DFT results

Crystal	Symmetry	Case	Method	Result	experiment
NbWAl6	Cmmm	-	r²SCAN	lattice parameter along the a axis 5.383 Å; cell parameter along the b axis 8.410 Å; c lattice constant 5.388 Å	-
Mn3As2	C2/m	-	PBEsol	lattice parameter along the a axis 12.34 Å; cell parameter along the b axis 3.473 Å; c lattice constant 8.214 Å; volumetric mass density 7.857 g/cc; average nearest-neighbor distance ⟨d_NN⟩ 2.412 Å; lattice parameter β (conventional cell) 130.9 °	a = 13.167, b = 3.681, c = 8.988 Å (monoclinic, room-temperature stable, 250 K, neutron powder diffraction, on the paper's own axes)
Na4Fe3ZnAs4	Pmm2	-	PBE	lattice parameter along the a axis 3.940 Å; cell parameter along the b axis 7.932 Å; c lattice constant 7.297 Å	-
TaNbWP3	P3m1	vanadium incorporated on the Ta sublattice, 1/4 substitution	PBE	lattice parameter along the a axis 3.286 Å; c lattice constant 9.834 Å; mean distance between the dopant and its 6 nearest neighbours 2.475 Å; ΔV_atom/V_atom -1.153 %	-
AlAg3	Pm-3m	-	PBE	lattice parameter along the a axis 4.093 Å	-
AlInGa2Sb4	Pm	-	PBE	lattice parameter along the a axis 6.314 Å; cell parameter along the b axis 4.469 Å; c lattice constant 8.966 Å; lattice parameter β (conventional cell) 90.03 °	-
Cu2ZnSnSe4	I-42m	-	PBE	lattice parameter along the a axis 5.771 Å; c lattice constant 11.52 Å	a = 5.681, c = 11.34 Å (stannite, 300 K)
kesterite Ag2ZnGeS4	I-4	-	PBEsol	lattice parameter along the a axis 5.640 Å; c lattice constant 10.49 Å	-